Computed values

crystal  symmetry  experiment  theory  maximum site-projected spin moment [μB]
Sr3Ru2CrO9  Cmcm  -  PBE+U  2.760
hexagonal cesium manganese triiodide (CsMnI3)  P6_3/mmc, hexagonal  ordered moment = 3.7 μB (powder, for Mn, neutron diffraction)  DFT (LDA)  4.202
orthorhombic Ba2InNiO5  Fmmm, orthorhombic  -  DFT-r2SCAN  1.520
Na4CuPdF8  P-1  -  DFT-PBEsol  0.696